DFT results

Ti3MoMn4 (Im-3m); r2SCAN; atomic volume: 13.1 Å³/atom
LuScOsAu (No. 129); r2SCAN; atomic volume: 18.7 Å³/atom
Mo3Bi (No. 10); r2SCAN+rVV10; atomic volume: 19.9 Å³/atom
LaMnSbTe (No. 129); r2SCAN+rVV10; atomic volume: 33.4 Å³/atom
alpha-Pt2Si; r2SCAN; atomic volume: 15.4 Å³/atom; vs experimental value: volume 15.49 Å³/atom (diffraction)
nitratine (NaNO3) (No. 167); r2SCAN; atomic volume: 12.2 Å³/atom; vs experimental value: volume 12.69 Å³/atom (diffraction)
Be3(BO3)(CO3)(OH) (No. 1); HSE06; atomic volume: 8.9 Å³/atom
SrBiMnFeO6 (No. 146); r2SCAN+U; atomic volume: 11.7 Å³/atom